At the LDA+U level, NaMnO2 (P-1) (on the lattice of AgMnO2) shows a maximum site-projected spin moment of 3.615 Bohr magnetons. Experimentally, unstrained NaMnO2 (P-1) has an ordered moment of 2.92 μB (for Mn, neutron powder diffraction).
According to r2SCAN+SOC, NaPrRuH$_6$ (P4/nmm) has a maximum site-projected spin moment of 1.879 Bohr magnetons and a maximum absolute site-resolved orbital moment m$_{orb}$ of 0.572 Bohr magnetons.